Ga3Al2P3As2 (Imm2) (lattice fixed to that of In3Al2P3As2) was studied in PBEsol (remark: without LO-TO splitting), where its highest zone-center phonon frequency equals 383 cm-1.
LiIn2SbTe2 (I-4m2) was studied in r2SCAN (remark: without LO-TO splitting), where its highest zone-center phonon frequency equals 314 cm-1.
Within PBEsol, SrPbHf2O6 (Imm2) (uniaxial strain ∥ [001]: +2%) (remark: without LO-TO splitting) is found to have a highest zone-center phonon frequency of 788 cm-1.
tetragonal CaCl2 was studied in r2SCAN (remark: without LO-TO splitting), where its highest zone-center phonon frequency equals 253 cm-1.
Within PBEsol, MgPb2SnSe4 (C2/m) (at a pressure of 3 GPa) (remark: without LO-TO splitting) is found to have a highest zone-center phonon frequency of 217 cm-1.
Sc3AsS2Se4 (Cm) (uniaxial strain ∥ [010]: +0.75%) was studied in MACE-MPA-0+D3(BJ) (machine-learned potential) (remark: without LO-TO splitting), where its highest zone-center phonon frequency equals 299 cm-1.
MnAl (P4/mmm) was studied in MACE-MPA-0 (machine-learned potential) (remark: without LO-TO splitting), where its highest zone-center phonon frequency equals 267 cm-1.
MgHg2Zn3Te6 (P3m1) (-2.4% uniaxial strain along [0001]) was studied in HSE06 (remark: without LO-TO splitting), where its highest zone-center phonon frequency equals 280 cm-1.
Within PBEsol, CsH2N (Cm) (+1% biaxial strain in the (100) plane) (remark: without LO-TO splitting) is found to have a highest zone-center phonon frequency of 3360 cm-1.
As measured, unstrained SnS2 (P-3m1) has a highest zone-centre phonon of 339 cm⁻¹ (single crystal, room-temperature far-infrared reflectivity). SnS2 (Fd-3m) (uniaxial strain ∥ [001]: -3.6%) was studied in r2SCAN (remark: without LO-TO splitting), where its highest zone-center phonon frequency equals 326 cm-1.
In the lab, InP (F-43m) shows a highest zone-centre phonon of 304 cm⁻¹ (at room temperature, by Raman scattering, on a single crystal). Within PET-OMat-S (machine-learned potential), rock-salt InP (Fm-3m) (-1.5% uniaxial strain along [111]) (remark: without LO-TO splitting) is found to have a highest zone-center phonon frequency of 138 cm-1.
GaSeS (Pmna) was studied in PBEsol (remark: doubtful: it relaxed to a cell whose proportions differ from the given one's by over 8%; without LO-TO splitting), where its highest zone-center phonon frequency equals 396 cm-1.
Within LDA, YFe2Ga2C (P4/mmm) (remark: without LO-TO splitting) is found to have a highest zone-center phonon frequency of 579 cm-1.
MgO2 (Pa-3) (-2% isotropic strain within the (001) plane) was studied in PBEsol (remark: without LO-TO splitting), where its highest zone-center phonon frequency equals 920 cm-1.
Within r2SCAN, InGa2Al2As5 (Cm) (remark: without LO-TO splitting) is found to have a highest zone-center phonon frequency of 361 cm-1.
Within PBEsol, HfNiRhIn (F-43m) (remark: without LO-TO splitting) is found to have a highest zone-center phonon frequency of 182 cm-1.